Computed values

LiBH3(101) slab (P21/c, #14); r2SCAN+rVV10; E_surf: 0.28 J/m^2
Cr3MoO6 (R3); r2SCAN+U+rVV10; mass density: 5.67 g/cc; energy relative to the most stable decomposition products: 15 meV/atom
AlNi6Mn(113) slab (P4/mmm, #123); r2SCAN meta-GGA; E_surf: 2.36 J/m^2
AlFe2Y (R-3m, #166); r2SCAN meta-GGA; heat of formation: -0.19 eV/atom
CaBa2P2 (Ibam, #72); r2SCAN+rVV10; incompressibility: 38 GPa
Nb3AlO9 (P-6c2, #188); r2SCAN meta-GGA; mass density: 2.96 g/cc; energy relative to the most stable decomposition products: 189 meV/atom; cohesive energy: 6.52 eV/atom
CeNa2Rb2O4 (C2/m, #12); HSE06 hybrid DFT; average volume per atom: 18.7 Å3/atom
FeNa3O3 (Cc, #9); r2SCAN+U; average volume per atom: 13.7 Å3/atom; vs measured: volume = 14.05 Å³/atom (diffraction)
HgIrGd2 (P4/mmm, #123); r2SCAN+rVV10; max. atomic moment: 7.10 μ_B; μ_0M_s: 1.84 T; absolute DOS spin polarization at E_F: 7 %; lowest energy among non-FM spin configurations, referenced to FM: 6 meV per magnetic atom
PbPtZr (F-43m, #216); r2SCAN meta-GGA; net spin moment: 0.00 μB per atom
rock-salt thorium monocarbide (Fm-3m, #225); r2SCAN meta-GGA; average volume per atom: 19.3 Å3/atom
Zn3Rh (I4/mmm, #139); r2SCAN meta-GGA (remark: the crystal is unstable); decomposition energy for Zn(s) release: 0.03 eV per Zn atom